Calculated properties

Calculations on LaIrNi2 (space group R3m) with PBEsol yield a N(E) within ~0.2 eV of E$_F$ of 0.748 states/eV per atom, an average electron speed at the Fermi level of 3.002 10⁵ m/s, a Hill shear modulus of 37.27 GPa, a VRH Young's modulus of 100.5 GPa, an elastic modulus C$_{11}$ of 246.1 GPa and an elastic modulus C$_{12}$ of 72.11 GPa.
Experimentally, TaSi2 (P6422) has a volume of 14.47 Å³/atom (diffraction). With mBEEF, we obtain for C40 TaSi$_2$ (space group No. 181) a V/N of 14.1 Å³/atom.
With optB88-vdW, we obtain for the (11$\bar{2}$0) Ti$_4$CuAl$_3$ surface (space group No. 160) (thickness t = 4.3 Å) a work function Φ of 3.51 eV.
Calculations on FePt$_6$ (space group No. 71) with EAM (force field) yield a Hill shear modulus of 68.54 GPa, a VRH Young's modulus of 189.9 GPa, an ω$_{max}$(Γ) of the simulation cell of 203.2 cm^-1, a VRH Poisson's ratio of 0.385, a longitudinal wave speed c$_L$ in a polycrystal of 4.261 km/s and a polycrystalline shear wave velocity of 1.842 km/s.
With OFR2, we obtain for pyrochlore Lu$_2$Zr$_2$O$_7$ a directionally averaged hole effective mass (harmonic mean) of 1.246 mₑ.
Calculations on Ba$_2$Sc$_2$Au$_2$Te$_3$Se$_3$ (space group No. 6) with N12-SX yield a calculated electronic band gap of 1.11 eV.
Calculations on PdNi5 (space group P-6m2) with PBEsol yield a formation energy per atom of 0.09 eV/atom.
Calculations on the (11-20) surface of RbNaTeBr6 (space group P312) (3.7 Å film) with r2SCAN yield a work function Φ of 6.16 eV.
Calculations on Cl substituting for S in pyrite-type RuS2 (space group Pa-3) (1 in 16) with PBEsol yield a substitution energy of 1.30 eV.
With HSE06, we obtain for the (11$\bar{2}$0) InAlSbAs surface (space group No. 156) (thickness t = 17.3 Å) a calculated direct gap E$_g$,dir of 1.185 eV.
With HISS, we obtain for the (001) Ag$_4$TeO$_5$ surface (space group No. 87) (thickness t = 3.9 Å) (remark: doubtful: this k-mesh is coarse for a metal) an ionisation energy of 7.27 eV.
Calculations on the (100) K2NiF4-type Ca$_2$SiO$_4$ surface (space group No. 139) (thickness t = 5.3 Å) with SG4 yield a conduction band minimum below the vacuum level of 1.62 eV.
With GAM, we obtain for a Mn-on-Cu substitution in Ti$_4$CuGaN$_2$ (space group No. 187) (on 1 of 4 sublattice sites) a N(E) within ~0.4 eV of E$_F$ of 0.594 states/eV per atom, a spin polarisation in the vicinity of the Fermi level of -3.83 %, a net spin magnetization integrated over the cell of 3.28 μ_B and a largest local spin magnetic moment μ$_{spin}$ of 3.903 μ_B.
Calculations on a neutral Sb vacancy in Ti$_{10}$Al$_3$Sb$_3$ (space group No. 189) (supercell of 32 atoms) with HSE06 yield a N(E) within ~0.4 eV of E$_F$ of 0.625 states/eV per atom.
With r2SCAN, we obtain for InTaO$_4$ (space group No. 65) a calculated widest DOS gap near the Fermi level E$_F$ of 3.027 eV and a calculated E$_{LUMO}$ − E$_{HOMO}$ of 3.027 eV.
With r2SCAN+rVV10, we obtain for an In-on-Pt substitution (next to 3 S and 3 Se) in a sheet of VPt$_3$S$_4$Se$_4$ (on 1 of 9 sublattice sites) a calculated widest DOS gap near the Fermi level E$_F$ of 0.547 eV and a calculated E$_{LUMO}$ − E$_{HOMO}$ of 0.547 eV.